In experiments on unstrained ZnGeN2 (Pna21), the volume is 11.40 Å³/atom (diffraction). Calculations on zinc germanium nitride (ZnGeN2) (R-3m, No. 166) (-1% (10-10) biaxial strain) with PBEsol yield a cell volume per atom of 9 A^3/atom.